First-principles data

PET-OMat-S (machine-learned potential) predicts that ordered Sn0.25Si0.75 (No. 156) has a B0 of 68 GPa. DFT-PBEsol gives ordered PbS0.5Se0.5 (No. 166) (at p = 1 GPa) (remark: doubtful: the gap is so narrow that the bands may be crossed or inverted) a calculated bandgap of 0.11 eV. Experimentally, PbS0.5Se0.5 (alloy, Fm-3m) at ambient pressure has a band gap of 0.33 eV (300 K). GFN1-xTB (tight binding) gives ordered Ge0.625Si0.375 (No. 160) (+2.25% uniaxial deformation along [0001]) (remark: doubtful: the gap is so narrow that the bands may be inverted) an average electron effective mass of 0.27 m_e. vdW-DF gives MoW2N3 (No. 190) ((11-20) in-plane biaxial strain of +1%) (remark: doubtful: the cell's symmetry or starting geometry may have kept it from a lower structure) a N(E) within ~0.4 eV of EF of 0.560 states/eV per atom. DFT-PBEsol predicts that NaI (No. 225) has an average volume per atom of 32.5 Å³/atom. Experimentally, NaI (Fm-3m) has a volume of 33.90 Å³/atom (diffraction). DFT-PBE predicts that GaAl5P6 (No. 156) has a calculated bandgap of 1.74 eV. GLLB-SC gives c-Zr3N4 (No. 220) an average electron effective mass of 0.42 m_e. MACE-MPA-0 (machine-learned potential) predicts that SnSrTi2O6 (No. 99) (remark: doubtful: it relaxed to a cell whose proportions differ from the given one's by over 8%) has a lowest optical-branch frequency at the BZ center (negative for an imaginary mode) of -56.44 cm⁻¹. DFT (LDA) predicts that BiVSe2Te2 (No. 10) (remark: doubtful: it includes the strain energy of another functional's geometry) has a formation energy from the elements of -0.26 eV/atom. vdW-DF predicts that CdAs2O6 (P-31m) has a B0 of 120 GPa. PBE+D3(BJ) gives ZrSnS3Se (No. 156) a formation energy from the elements of -1.03 eV/atom. DFT-PBE predicts that Sc5AlN6 (C2/m) (remark: doubtful: the gap is so narrow that the bands may be inverted) has an average electron effective mass of 0.22 m_e. PET-OMAD-S (machine-learned potential) predicts that ZnCuRh4O8 (No. 216) ((111) in-plane biaxial strain of -1.2%) has an average volume per atom of 10.8 Å³/atom. MACE-MPA-0 (machine-learned potential) predicts that CdMnTi2O6 (No. 146) ((0001) in-plane biaxial strain of +1.5%) has an average volume per atom of 12.0 Å³/atom. CHGNet 0.3.0 (machine-learned potential) predicts that D022 TaAl3 (at p = 16 GPa) has an average volume per atom of 14.4 Å³/atom. Measurements on TaAl3 (I4/mmm) at ambient pressure find a volume of 15.75 Å³/atom (293 K, diffraction). DFT-PBE gives KAlMo2O8 (No. 164) ((0001) in-plane biaxial strain of -2.4%) (remark: doubtful) an average electron effective mass of 3.31 m_e. DFT-PBE gives InGa3N4 (Cm) (+1% biaxial strain in the (100) plane) an average volume per atom of 13.0 Å³/atom. PBE+D3(BJ) gives ordered TaWSe2.5Te1.5 (No. 156) a formation energy from the elements of -0.46 eV/atom. GW (G0W0@LDA) gives ordered MoSe1.5Te0.5 (No. 156) (-0.5% uniaxial deformation along [11-20]) (remark: doubtful) a calculated bandgap of 0.72 eV. In the lab, MoSe1.5Te0.5 (alloy, P63/mmc) shows an optical gap of 1.42 eV (1 layer, photoluminescence peak). DFT-HSE06 predicts that LaCuOS (No. 129) ((001) in-plane biaxial strain of -2%) has a calculated minimum direct band gap of 2.918 eV. In the lab, unstrained LaCuOS (ZrCuSiAs type, P4/nmm) shows a band gap of 3.1 eV. HSE06@PBE predicts that ordered Ba0.5Sr0.5HfO3 (No. 123) ((001) in-plane biaxial strain of -2%) has a calculated minimum direct band gap of 5.636 eV. DFT-PBE gives Y3Sc3InN7 (No. 160) (+1.5% uniaxial deformation along [0001]) a cell parameter a of 3.338 Å, a unit-cell parameter c of 57.58 Å, a mass density of 5.510 g cm⁻³, an avg. NN distance rNN of 2.349 Å, a minimum distance from In to its nearest neighbors of 2.372 Å and a longest center-to-vertex distance in the In coordination polyhedron of 2.372 Å. HSE06@PBE gives GeSi2O6 (No. 5) ((001) in-plane biaxial strain of +3%) a calculated bandgap of 6.58 eV. DFT-PBE predicts that HfFe6Ge6 (No. 191) has a mass density of 8.774 g cm⁻³, an avg. NN distance rNN of 2.522 Å, a cell parameter a of 5.062 Å, a unit-cell parameter c of 8.096 Å and a Hf-site bond length averaged over the 20 nearest neighbours of 3.094 Å. When it is measured, a = 5.016, c = 8.038 Å (diffraction). DFT-r2SCAN gives RuAl (No. 123) (in the unit cell of RuNi) a N(E) within ~0.2 eV of EF of 0.916 states/eV per atom and a mean Fermi velocity ⟨vF⟩ of 5.488 10⁵ m/s. DFT (LDA) predicts that Ga2S3 (No. 44) has a lowest optical-branch frequency at the BZ center (negative for an imaginary mode) of 79.62 cm⁻¹, an average ε∞ of 6.564 and an isotropically averaged refractive index n(λ → ∞) of 2.562. Experiment gives Ga2S3 (γ, F-43m) an electronic permittivity of 5.8 (298 K, infrared reflectivity). PET-OMat-S (machine-learned potential) predicts that TiWO5 (I4mm) (remark: without LO-TO splitting) has a highest phonon wavenumber at q = 0 (without LO–TO splitting) of 977 cm⁻¹. DFT-PBEsol gives SnSi2CGe2 (P3m1) (remark: doubtful: the cell's symmetry or starting geometry may have kept it from a lower structure) a N(E) within ~0.2 eV of EF of 0.277 states/eV per atom. PBE+D3(BJ) predicts that MoNbS4 (No. 187) ((0001) in-plane biaxial strain of +2.4%) has a cell parameter a of 3.304 Å, a unit-cell parameter c of 11.90 Å, a mass density of 4.680 g cm⁻³, an avg. NN distance rNN of 2.452 Å, a minimum distance from S to its nearest neighbors of 2.435 Å and a longest center-to-vertex distance in the S coordination polyhedron of 2.468 Å. DFT-r2SCAN gives CuCoAl2 (No. 225) an average volume per atom of 12.1 Å³/atom. PET-OMAD-S (machine-learned potential) gives InGaZnO4 (No. 160) (-4.5% uniaxial deformation along [0001]) a ΔE vs. the undeformed cell of 12.93 meV atom⁻¹ and a uniaxial normal stress (compression negative) of -7.634 GPa. DFT-PBE predicts that TaWCo6 (No. 123) has an average volume per atom of 11.8 Å³/atom.